Calculated properties

ZrIrCo₄ (space group F4̄3m) | BLYP | N(E) within ~0.2 eV of EF 1.266 states/eV per atom | near-EF spin polarization -64.86 % | maximum local spin moment 1.424 Bohr magnetons
Ba₇In₃O₂ (space group Cmmm) | SevenNet-l3i5 (machine-learned potential) | average volume per atom 35 A^3/atom
BaGd₂Se₃ (space group P3̄m1) | DFT-r2SCAN (remark: not the ground state) | average volume per atom 28 A^3/atom
Y₂AuCd (space group Fm3̄m) | DFT-PBEsol | formation enthalpy -0.6 eV atom⁻¹
SnPbMg₂Se₂Te₂ (space group P3m1), -2% biaxial strain in the (0001) plane | DFT-HSE06 | (0001) out-of-plane strain 1.224 %
Fe₃Pt₂Co₅ (space group P4/mmm) | LDA+SOC (remark: doubtful) | N(E) within ~0.2 eV of EF 0.983 states/eV per atom
Al₂Se₃ (dialuminum triselenide) (space group Pna2₁) | DFT-PBEsol (remark: doubtful) | effective mass of electrons 0.13 m0
MoPd₃Ni (space group C2/c) | EAM (force field) (remark: without LO-TO splitting) | highest phonon wavenumber at q = 0 (without LO–TO splitting) 226 cm⁻¹
ordered ZnGe₀.₅Sn₁.₅O₃ (space group Cm) | HLE16 | theoretical bandgap energy 1.7 eV
Cd3Zn3Se5Te (space group P3m1) | DFT-PBEsol | absorption edge at α = 10 μm⁻¹ 2.533 eV | 589 nm reflectivity 25.84 % | real refractive index (589 nm) 3.039 | k (589 nm) 0.281 | real refractive index (193 nm) 1.958 | k (193 nm) 2.210
O (oxygen) (space group Cmcm), started as P-1 | DD-PBE0 | theoretical min. direct gap 1.906 eV
PbV₂O₆ (lead(II) metavanadate) (space group P3̄1m) | rMS-RPBEl (remark: doubtful: it includes the strain energy of another functional's geometry) | formation enthalpy -1.9 eV atom⁻¹ [measured: PbV2O6 (Pnma): formation enthalpy -1842 kJ/mol (room-temperature solution calorimetry)]
Sc₅GaTe₄ (space group I4/m), at 0.5 GPa | DFT (LDA) | N(E) within ~0.2 eV of EF 0.528 states/eV per atom
LuCu₂Ni₂In (space group P4̄m2) | PET-OMat-S (machine-learned potential) | bulk modulus B0 119 GPa
Pb3SeTe2 (space group P-3m1) | DFT-PBEsol | bulk modulus B0 48 GPa
CTe₂ (carbon ditelluride) (space group P4₂/mnm) | r²SCAN+rVV10 | effective mass of electrons 0.61 m0
C₂₀H₂₈Se₄ (space group P1̄) | r²SCAN+D4 (remark: doubtful: it includes the strain energy of another functional's geometry) | formation enthalpy -0.1 eV atom⁻¹
InB₂N₃ (space group P6₃/m), at 3 GPa | DFT-r2SCAN | effective mass of electrons 0.28 m0
Cu₅InF₈ (space group C2/m) | PET-MAD-S 1.6 (machine-learned potential) (remark: doubtful: it relaxed to a cell whose proportions differ from the given one's by over 8%) | formation enthalpy -1.5 eV atom⁻¹
C₁₈H₁₀I₂O₂S₂ (space group P2₁/c) | r²SCAN+D3(BJ) (remark: doubtful) | directionally averaged hole effective mass (harmonic mean) 6.198 m0
ordered Cd₀.₇₅Hg₀.₂₅Te (space group Fmm2), +1.5% uniaxial strain along [110], other dimensions held | DFT-PBEsol (remark: doubtful: it relaxed to a cell whose proportions differ from the given one's by over 8%) | ΔE vs. the undeformed cell 1.333 meV per atom | uniaxial stress (+ tensile, − compressive) 0.950 GPa
Ba2CaNbS6 (space group C2/m), at 1 GPa | PET-OMat-S (machine-learned potential) | average volume per atom 26 A^3/atom
NbIrSi (space group F4̄3m) | DFT (LDA) | bulk modulus B0 227 GPa
Ca₂In (space group Pnma) | DFT-PBEsol | formation enthalpy -0.4 eV atom⁻¹